{"compound": "Cu3O4Zn", "space_group": "I4mm", "system": "at the lattice parameters of ZnSn3O4", "method": "PBE+D3(BJ)", "mean nearest-neighbour (NN) spacing [angstrom]": 1.931, "⟨d_NN⟩ (Cu site, 4-fold coordination) [angstrom]": 1.934}
{"compound": "PdPtS4", "system": "freestanding sheet, under an in-plane biaxial strain of +1.5%", "method": "PBEsol", "mean nearest-neighbour (NN) spacing [angstrom]": 2.380, "thickness t measured between outermost atomic centres [angstrom]": 2.387, "shortest Pt–X distance (X in the first shell) [angstrom]": 2.378, "longest center-to-vertex distance in the Pt coordination polyhedron [angstrom]": 2.381}
{"compound": "ordered Sn0.2Si0.8C", "space_group": "P3m1", "system": "+1% [1-100] uniaxial strain", "method": "SevenNet-l3i5 (machine-learned potential)", "strain energy [meV atom⁻¹]": 1.058, "uniaxial normal stress (compression negative) [GPa]": 2.936}
{"compound": "InNi", "space_group": "P3m1", "system": "at the lattice parameters of AgIn", "method": "r²SCAN", "remark": "doubtful", "density of states N(E) averaged over approximately E_F ± 0.2 eV [states/eV per atom]": 0.818, "⟨v_F⟩ [10⁵ m/s]": 3.461}
{"compound": "ordered In0.5Ga0.5Sb", "space_group": "P3m1", "system": "biaxially strained by +1% in the (0001) plane", "method": "PBEsol", "mean atomic volume [Å3/atom]": 31.8}
{"compound": "O3SiZn", "space_group": "Ibam", "system": "biaxially strained by +3% in the (001) plane", "method": "MACE-MPA-0+D3(BJ) (machine-learned potential)", "remark": "doubtful: it relaxed to a cell whose proportions differ from the given one's by over 8%", "mean atomic volume [Å3/atom]": 13.3, "experiment": "unstrained O3SiZn (C2/c): volume 11.05 Å³/atom (diffraction)"}
{"compound": "F4PbSr", "space_group": "R-3m", "system": "biaxially strained by +2% in the (0001) plane", "method": "PBE", "remark": "doubtful", "orientationally averaged effective hole mass (harmonic average) [m₀]": 6.258}
{"compound": "ordered Ba0.5Sr0.5TaO3", "space_group": "Fm-3m", "method": "rSCAN", "mean atomic volume [Å3/atom]": 13.4}